Calculated properties

Compound; Symmetry; experimental value; Method; Result
Ba4InNbO8; I41/amd; -; HSE06 hybrid DFT; calculated direct band gap 4.78 eV
Ca1 O5 Ti1 V1; No. 31; -; r2SCAN meta-GGA; calculated direct band gap 1.68 eV
B1 Br2 K1 O3 Zn2; No. 155; optical gap = 5.93 eV (UV absorption); HSE06 hybrid DFT; calculated direct band gap 5.41 eV
Cu1 Fe2 K1 Se4; No. 3; -; r2SCAN+rVV10; calculated direct band gap 1.04 eV
Ba1 Bi1 I1 O2; No. 63; -; HSE06 hybrid DFT; "calculated direct band gap 4.20 eV; ρ 6.55 g cm⁻³"
strontium perchlorate (Sr(ClO4)2); No. 12; -; HSE06 hybrid DFT; calculated direct band gap 7.63 eV
In1 K1 Sc2 Se4; No. 12; -; HSE06 hybrid DFT; calculated direct band gap 1.60 eV
Hf1 N2 Zn1; No. 186; -; HSE06 hybrid DFT; calculated direct band gap 3.83 eV
Au1 La1 O3; No. 15; -; HSE06 hybrid DFT; "calculated direct band gap 3.23 eV; ρ 8.54 g cm⁻³; energy above the convex hull of competing phases 43 meV per atom"
Br1 Cl2 Rb1; No. 166; -; HSE06 hybrid DFT; calculated direct band gap 3.84 eV
Nb2 O8 Sr3; No. 166; -; HSE06 hybrid DFT; "calculated direct band gap 5.88 eV; ρ 4.67 g cm⁻³; energy above the convex hull of competing phases 50 meV per atom"
Ag2 P1 S4 Tl1; No. 121; -; HSE06 hybrid DFT; calculated direct band gap 2.81 eV
Bi1 Br1 Se4 Th3; No. 6; -; HSEsol; "calculated direct band gap 0.16 eV; ρ 9.25 g cm⁻³"
Ag1 K1 O2; No. 74; -; r2SCAN+rVV10; calculated direct band gap 1.18 eV
CsK(ClO4)2; Pm; -; HSE06 hybrid DFT; "calculated direct band gap 7.61 eV; ρ 2.81 g cm⁻³; energy above the convex hull of competing phases 71 meV per atom"
Ba1 Cu1 Sc1 Se3; No. 63; -; HSE06 hybrid DFT; calculated direct band gap 1.74 eV